## MgThO3 (Pnma)
DFT (r2SCAN) results
crystallographic density D$_x$: 8.21 g/cm³
decomposition energy ΔE$_d$ (compound minus competing phases): 127 meV per atom
energy of cohesion: 6.81 eV per atom

## monoclinic LaGaTe$_2$ (P2$_1$/m)
DFT (r2SCAN) results
magnetic moment: 0.00 μB/atom

## Li2MgGa4Te8 (P1)
DFT (r2SCAN) results
formation enthalpy: -0.67 eV per atom

## trigonal Ti$_6$GaC$_5$Sb (P3m1), face: (0 1 5)
DFT (r2SCAN) results
relative area of the {015} form in the equilibrium morphology: 34 %

## Fe13Ir3 (P4/mmm), interstitial H
DFT (r2SCAN) results
E$_{bind}$ (single H interstitial): -0.23 eV
V(host + one H atom) − V(host): 2.4 Å³
net cell magnetic moment change ΔM for one added H atom: -0.03 μ_B
net magnetic moment reduction caused by one added H atom: 0.03 μ_B

## orthorhombic Ti$_2$V$_5$W$_5$Cd$_6$ (Pmm2)
DFT (r2SCAN) results
crystallographic density D$_x$: 10.41 g/cm³
decomposition energy ΔE$_d$ (compound minus competing phases): 29 meV per atom
energy of cohesion: 4.42 eV per atom
DOS at the Fermi level: 0.62 per eV per atom

## Ti7N9 (P4/mmm)
DFT (r2SCAN) results
volume: 10.0 Å³/atom

## tetragonal PtThTe (P4/nmm)
r²SCAN+rVV10 results
volume: 26.1 Å³/atom

## (201)-oriented orthorhombic BeGa$_2$O$_4$ surface (Pnma)
r²SCAN+rVV10 results
specific surface energy: 1.86 J/m²

## hexagonal Sr$_3$SiO (P6$_3$/m)
hybrid DFT (HSE06) results
volume: 26.0 Å³/atom
experiment: Sr3SiO (Pnma): volume = 25.54 Å³/atom (diffraction)

## cubic HfTiFe$_2$ (Fm-3m)
hybrid DFT (HSE06) results
calculated band gap E$_g$: 0.00 eV

## (110)-oriented tetragonal ZnInGaS$_4$ surface (I-4)
the study of adsorption in HSE06+D4 (starting from r²SCAN+rVV10's structures) results
hydrogen adsorption energy E$_{ads}$ at the HSE06-D4 level: 0.36 eV